Simulation summary

Ba2LaNi3O7 (space group Pmmm)
functional: DFT (PBE)
volume: 13.8 Å³/atom

ordered Ge₀.₂₅Si₀.₇₅ (space group P2/m), +0.8% (001) biaxial strain
functional: DFT (PBEsol)
volume: 21.0 Å³/atom

Ruddlesden-Popper barium orthostannate (space group I4/mmm), +3% (110) biaxial strain
functional: rigid-ion Morse (force field)
volume: 17.1 Å³/atom
expt.: unstrained Ba2SnO4 (I4/mmm): volume 16.17 Å³/atom (diffraction)

sodium nickel oxide Na₂NiO₂ (space group Immm), under uniaxial strain of +3% in the [100] direction
functional: PET-MAD-S 1.6 (machine-learned potential)
volume: 12.4 Å³/atom
expt.: unstrained Na2NiO2 (Cmc21): volume 11.84 Å³/atom (diffraction)

TiO2-II (space group Pbcn)
functional: PET-MAD-S 1.6 (machine-learned potential)
volume: 10.2 Å³/atom
expt.: TiO2 (P42/mnm): volume 10.40 Å³/atom (diffraction)

PtInAl intermetallic (space group F-43m), +1.2% (001) biaxial strain
functional: r2SCAN meta-GGA
volume: 19.8 Å³/atom

WGeSi (space group P4/mmm)
functional: SevenNet-l3i5 (machine-learned potential)
volume: 14.6 Å³/atom

ordered Zr₀.₂₅Ti₀.₇₅Si (space group Pm), at a pressure of 2 GPa
functional: PET-MAD-S 1.6 (machine-learned potential)
volume: 15.4 Å³/atom

tantalum nitride (TaN) (space group P-62m), -2% (0001) biaxial strain
functional: SevenNet-0 (machine-learned potential)
volume: 11.3 Å³/atom
expt.: unstrained TaN (P-62m): volume 11.34 Å³/atom (diffraction)

gadolinium ruthenium antimonide GdRu₄Sb₁₂ (space group Im-3)
functional: PBE+U
volume: 24.3 Å³/atom

ordered In₀.₅Ga₀.₅P (space group P3m1), +1.6% (0001) biaxial strain
functional: PW91
volume: 24.6 Å³/atom

perovskite potassium iron(II) fluoride
functional: MACE-MPA-0 (machine-learned potential)
remark: not the ground state
volume: 15.0 Å³/atom
expt.: volume 13.98 Å³/atom (diffraction)

ordered Mg₀.₇₅Cd₀.₁₂₅Zn₀.₁₂₅O (space group P4/mmm), under uniaxial strain of -1% in the [001] direction
functional: DFT (PBEsol)
volume: 10.0 Å³/atom

yttrium scandium aluminum nitride YScAl₂N₄ (space group Pmm2), -1.5% (100) biaxial strain
functional: DFT (PBE)
volume: 10.7 Å³/atom

iridium carbide IrC (space group Pnma)
functional: PET-OMAD-S (machine-learned potential)
remark: doubtful: it relaxed to a cell whose proportions differ from the given one's by over 8%
volume: 11.5 Å³/atom

wurtzite AlN (space group P63mc), +1% uniaxial strain along [11-20]
functional: DFT (PBEsol)
volume: 10.5 Å³/atom
expt.: unstrained AlN (P63mc): volume 10.43 Å³/atom (diffraction)

barium bismuth tantalum oxide Ba₂BiTaO₆ (space group I4/m), under uniaxial strain of -1.2% in the [001] direction
functional: PET-OMAD-S (machine-learned potential)
volume: 15.5 Å³/atom

MnFe2Ni9 (space group P-3m1), +3% biaxial strain in the (0001) plane
functional: MEAM (force field)
volume: 11.7 Å³/atom

cobalt nickel silicide CoNi₄Si₁₀ (space group I4/mmm)
functional: GFN1-xTB (tight binding)
volume: 14.7 Å³/atom

niobium (Nb)
functional: r2SCAN meta-GGA
volume: 18.0 Å³/atom
expt.: volume 18.56 Å³/atom (diffraction)

cubic barium titanate (space group Pm-3m), optimization started from an orthorhombic Pmmm cell
functional: MACE-MPA-0 (machine-learned potential)
volume: 13.1 Å³/atom
expt.: volume 13.61 Å³/atom (diffraction)

cristobalite-type BAsO4 (space group I-4)
functional: DFT (PBE)
volume: 12.1 Å³/atom
expt.: volume 11.26 Å³/atom (diffraction)

monoclinic zirconia (space group P2₁/c), under uniaxial strain of +1.5% in the [010] direction
functional: rigid-ion Morse (force field)
volume: 11.8 Å³/atom
expt.: unstrained ZrO2 (P21/c): volume 11.70 Å³/atom (diffraction)

ZnAl6SiN8 (space group Pm), +0.75% biaxial strain in the (010) plane
functional: PET-OMat-S (machine-learned potential)
volume: 10.7 Å³/atom

zinc-blende gallium nitride, under uniaxial strain of +2.4% in the [001] direction
functional: Tersoff (force field)
volume: 11.4 Å³/atom
expt.: unstrained GaN (P63mc): volume 11.52 Å³/atom (diffraction)

hafnium tin oxide Hf₃SnO₈ (space group P2/m)
functional: MACE-MPA-0 (machine-learned potential)
volume: 12.7 Å³/atom

ordered SrZr₀.₅Ti₀.₅O₃ (space group Amm2), at a pressure of 2 GPa
functional: SevenNet-l3i5+D3(BJ) (machine-learned potential)
volume: 13.3 Å³/atom

niobium selenide Nb₂Se₅ (space group C2/m)
functional: PBE+D2
volume: 33.5 Å³/atom

14H-silicon carbide, -3% (10-10) biaxial strain
functional: Vashishta (force field)
volume: 9.9 Å³/atom
expt.: unstrained SiC (P3m1): volume 10.35 Å³/atom (diffraction)

NbZrSi₂O₈ (space group I-4m2), under uniaxial strain of +1.2% in the [001] direction
functional: PET-OMat-S (machine-learned potential)
volume: 11.1 Å³/atom

ordered Sn₀.₄Si₀.₆ (space group Imm2)
functional: DFT (PBE)
volume: 26.2 Å³/atom

barium strontium oxide Ba₂SrO₃ (space group P-3m1), at a pressure of 2 GPa
functional: DFT (PBEsol)
volume: 19.1 Å³/atom